Simulation summary

intermetallic FePdNi2 [I4/mmm] was studied in MACE-MPA-0 (machine-learned potential), where its single-crystal elastic constant C44 equals 116.1 GPa, its Poisson's ratio (Voigt–Reuss–Hill average) equals 0.311, its longitudinal sound velocity v_l (polycrystalline) equals 5.582 km s⁻¹, its aggregate shear-wave velocity V_S equals 2.921 km s⁻¹ and its Debye temperature from elastic wave velocities equals 420.1 K.
The (11-20) surface of InGaNSb [P3m1] (5.8 Å film) was studied in vdW-DF-C09 (remark: doubtful), where its mean density of states in a window of roughly ±0.2 eV centred on E_F equals 0.077 states/eV per atom.
Within PW91, SrCaOsH6 [F-43m] is found to have an ε_∞ (isotropic average) of 4.426, a n_∞ (orientational average) of 2.104 and an optical birefringence (extraordinary minus ordinary) of 0.000.
Within revPBE+D3(BJ), the (0001) surface of ilmenite-type magnesium metastannate (4.7 Å film) is found to have an electron affinity of 2.5 eV.
The (110) surface of SnPbS2 (tin lead sulfide) [P4/mmm] (5.8 Å film) was studied in PBE, where its theoretical minimum direct band gap equals 1.392 eV.
Within PBEsol, a lithium-on-manganese substitution (LiMn) in MnTe (manganese monotelluride) [P-3m1] (1 in 18) is found to have a mean density of states in a window of roughly ±0.4 eV centred on E_F of 0.432 states/eV per atom, a degree of spin polarisation around E_F of 0.33 %, a total magnetic moment per cell of 4.705 Bohr magnetons and a highest spin moment of any atom of 3.854 Bohr magnetons.
Within PBE, a neutral phosphorus vacancy (VP) (site 5 of 6) in GaAl5P6 (gallium aluminum phosphide) [Cm] (36-atom cell) (remark: doubtful) is found to have a total magnetic moment per cell of 0.248 Bohr magnetons and a highest spin moment of any atom of 0.030 Bohr magnetons.
Measurements on HgSO4 (Pmn21) find a volume of 12.65 Å³/atom (diffraction). HgSO4 (mercury(II) sulfate) [Pmn21] was studied in SevenNet-0+D3(BJ) (machine-learned potential), where its volume equals 13 Å³/atom.
Al4AsP3 [P-43m] was studied in PBEsol, where its empirically predicted hardness H_V equals 6.663 GPa, its longitudinal sound velocity v_l (polycrystalline) equals 7.221 km s⁻¹, its aggregate shear-wave velocity V_S equals 4.026 km s⁻¹ and its Debye temperature from elastic wave velocities equals 483.5 K.
Within PBEsol+D3(BJ), Bi2Sb2Se3Te2S [Pm] (remark: doubtful: it includes the strain energy of another functional's geometry) is found to have a ΔH_mix relative to Bi2Sb2Se3Te3 (Pm) and Bi2Sb2Se3S3 (Pm) of -21.00 meV/atom.
Within PBEsol, an isolated sheet of In2TaNbP4Br4 (remark: doubtful) is found to have an ionisation energy of 5.9 eV.
Within PBE+D3(BJ), Sn3ZnO4 (tin zinc oxide) [Pmm2] is found to have a cell length a of 3.812 angstrom, a unit cell dimension b of 7.771 angstrom and a unit cell dimension c of 4.703 angstrom.
Within PBEsol, Sn2Si3CGe4 [Imm2] is found to have a mean density of states in a window of roughly ±0.2 eV centred on E_F of 0.121 states/eV per atom.
Within LDA, Y3ScSi6N8O6 [Cm] is found to have an electron effective mass of 1.09 m_e.
The (110) surface of FeNiB (iron nickel boride) [Fmmm] (5.3 Å film) was studied in PBEsol, where its total magnetic moment per atom equals 0.8 μB/atom.
Within PBEsol, an isolated sheet of ScGe2SbSe5 (remark: doubtful) is found to have an ionisation energy of 4.8 eV.